## hexagonal Na₃Sb, (0001)-plane biaxial strain: +1.6%, cell clamped out of plane
RPBE results
E(ε) − E(0): 1.536 meV atom⁻¹
average in-plane normal stress (+ tensile, − compressive): 0.761 GPa

## hexagonal close-packed Ir
DFT-r2SCAN results
lowest Γ-point phonon frequency excluding acoustic modes (imaginary reported as negative): 122.9 cm-1

## WTa₂Hf₃N₆ (P6̄)
optB88-vdW results
theoretical bandgap energy: 0.00 eV

## ordered AlP₀.₇₅As₀.₂₅ (Cm), ε_[010] = -1.2%, uniaxial
DFT-PBE results
V/N: 21.4 Å^3/atom

## ordered MoS₀.₂₅Se₁.₇₅ (Pm), under biaxial strain of -1.5% in the (001) plane
r²SCAN+D3(BJ) results
lattice constant a: 5.602 Å
b lattice parameter: 3.235 Å
lattice parameter c: 13.03 Å
theoretical density: 6.814 g/cm3
average nearest-neighbour interatomic distance: 2.484 Å
minimum distance from S to its nearest neighbors: 2.394 Å

## TiRh3 (Pm-3m)
DFT-PBE results
remark: without LO-TO splitting
top zone-centre optical mode: 217 cm-1

## RuCoPdNi (Pmmm), +3% biaxial strain in the (001) plane
DFT-PBE results
lattice constant a: 3.644 Å
b lattice parameter: 3.888 Å
lattice parameter c: 3.773 Å
theoretical density: 10.10 g/cm3
average nearest-neighbour interatomic distance: 2.622 Å
minimum distance from Ni to its nearest neighbors: 2.622 Å

## ordered Sn₀.₁₂₅Ge₀.₁₂₅Si₀.₇₅ (R3m), under biaxial strain of +1.2% in the (0001) plane
DFT-PBEsol results
V/N: 22.4 Å^3/atom

## 2H-AlN, 9 GPa
DFT (LDA) results
harmonic average of the effective mass of holes over crystal directions: 0.684 m_0

## cubic HfO₂, 9 GPa
DFT-PBEsol results
V/N: 10.4 Å^3/atom
measured: HfO2 (Fm-3m) at ambient pressure: volume = 11.15 Å³/atom (diffraction)

## Fe₄TaSc (P6₃mc)
PET-OMat-S (machine-learned potential) results
V/N: 13.6 Å^3/atom

## SnCdTe₂ (Cmmm), strained +1.5% in shear between [010] and [001]
DFT-PBE results
E(ε) − E(0): 0.331 meV atom⁻¹
shear stress: 0.231 GPa